Simulation summary

At the rev-vdW-DF2 level, tiemannite (mercuric selenide) (remark: without LO-TO splitting) shows a highest zone-center phonon frequency of 117 cm-1. When it is measured, the highest zone-centre phonon is 133 cm⁻¹ (90 K, Raman scattering).

According to SCAN, monoclinic potassium wolframate in C2/m, No. 12 has a calculated band gap of 5.20 eV.

According to r²SCAN0, spherocobaltite (cobalt(II) carbonate) has an isotropic shear modulus of 66.1 GPa, an isotropic Young's modulus of 171 GPa, an isotropic Poisson's ratio of 0.297, an elastic constant C11 of 284 GPa, an elastic constant C12 of 117 GPa and an elastic constant C13 of 87.2 GPa.

At the B3LYP level, orthorhombic lead hafnium oxide in Pbam, No. 55 shows a volume of 14.6 Å³/atom. Experiment gives it a volume of 14.12 Å³/atom (diffraction).

According to revTPSS, tetragonal triiron phosphide in I-4, No. 82 has a lattice constant a of 8.935 Å and a lattice constant c of 4.311 Å. Experimentally, Fe3P (I-4) has a = 9.102, c = 4.459 Å (295 K, powder X-ray diffraction).

At the r²SCANh level, orthorhombic intermetallic Pd2Ga in Pnma, No. 62 shows a lattice constant a of 5.561 Å, a lattice constant b of 4.046 Å and a lattice constant c of 7.749 Å. When it is measured, a = 5.493, b = 4.064, c = 7.814 Å (diffraction, on the paper's own axes).

According to HSE06, corrected for spin-orbit coupling, 1T-titanium(IV) telluride has a calculated band gap of 0.00 eV. Experiment gives it a band gap of 0 eV (metallic, no gap).

At the r²SCAN-L level, trigonal caesium hexafluorohafnate in P-3m1, No. 164 shows a formation energy of -3.58 eV/atom.

According to hybrid DFT (HSE06), RhPb in P6/mmm has a formation energy of -0.29 eV/atom. In experiments on it, the formation enthalpy is -33 kJ/mol (high-temperature direct synthesis calorimetry).

At the r²SCANh level, demicheleite-(Cl) (BiSCl) in Pnma shows a lattice constant a of 7.798 Å, a lattice constant b of 3.993 Å and a lattice constant c of 10.468 Å. Experimentally, it has a = 7.751, b = 3.995, c = 9.992 Å (diffraction, on the paper's own axes).

According to BLYP, trigonal magnesium dibromide in P-3m1, No. 164 (remark: it relaxed far from the starting structure) has a formation energy of -1.60 eV/atom. In experiments on it, the formation enthalpy is -524.2 kJ/mol (powder, 298 K, solution calorimetry).

According to DFT (r2SCAN), rock-salt ytterbium(II) selenide in Fm-3m, No. 225 has a bulk modulus of 58 GPa. Experimentally, YbSe (Fm-3m) has a bulk modulus of 61 GPa (powder, high-pressure X-ray diffraction).

According to revPBE, thio-LISICON Li4GeS4 has a calculated band gap of 2.56 eV. In the lab, Li4GeS4 (Pnma) shows a band gap of 4.13 eV (orthorhombic).

At the PBE+D3 level, cyclohexasulfur (sulphur) shows a volume of 22.5 Å³/atom. When S (R-3) is measured, the volume is 24.10 Å³/atom (diffraction).

At the rVV10 level, tetragonal tetraberyllium boride in P4/nmm, No. 129 shows a lattice constant a of 3.341 Å and a lattice constant c of 6.979 Å. Experimentally, it has a = 3.369, c = 7.05 Å (diffraction).

According to G0W0 from r²SCAN, spinel cadmium thioindate (at the r2SCAN geometry) has a calculated least direct gap of 2.56 eV. In experiments on CdIn2S4 (Fd-3m), the smallest direct gap is 2.62 eV (300 K, absorption).